| crystal | symmetry | system | functional | remark | result | observed |
|---|---|---|---|---|---|---|
| MnRu4Ga3 | I4/mmm, No. 139 | - | OFR2 | - | computed band gap 0.00 eV | - |
| Ag2Te2S(310) | C2/m, No. 12 | - | r²SCAN+rVV10 | - | work function 5.04 eV | - |
| TlPSe2S | Immm, No. 71 | - | HSE06 | - | volume 29.4 Å³ per atom | - |
| As4Se3 | Pnma | (111) surface | r²SCAN+rVV10 | - | surface energy 0.16 J/m² | - |
| Lu2O2S | P-3m1, No. 164 | - | G₀W₀@r²SCAN | - | computed band gap by G0W0 4.77 eV | optical gap 4.48 eV (at an unstated temperature, by diffuse reflectance, on a powder) |
| Hf7SiO16 | P1, No. 1 | - | SCAN | - | density 9.57 g/cm³ | - |
| ZrCuSiAs | P4/nmm | - | r2SCAN | - | formation energy -0.68 eV per atom | - |
| YWN3 | C2/c, No. 15 | Na substitutional on Y | r²SCAN, against HSE06's band edges | - | defect's donor level, below the conduction-band bottom 2.44 eV; defect's acceptor level, above the valence-band top 0.93 eV; defect's deepest level, from the nearer band edge 0.93 eV | - |
| ordered Ge0.5Si0.5S2 | I-4, No. 82 | - | r2SCAN | - | density 2.72 g/cm³; energy above competing phases 8 meV/atom; cohesive energy 3.95 eV/atom | - |
| Ba2YAg5S6 | C2/m | - | r²SCAN+rVV10 | - | density 5.69 g/cm³; energy above competing phases -12 meV/atom; cohesive energy 4.33 eV/atom | - |
| orthorhombic AgTaO3 | Cmcm, No. 63 | - | a search for surface states (r²SCAN) | may differ on a face or cut of like energy | computed reach of empty surface states into the gap 0.00 eV; computed reach of filled surface states into the gap 0.35 eV; computed part of the gap that surface states fill 0.35 eV | - |
| Ta2CTe2(0001) | P-3m1, No. 164 | - | LDA | - | surface energy 0.13 J/m² | - |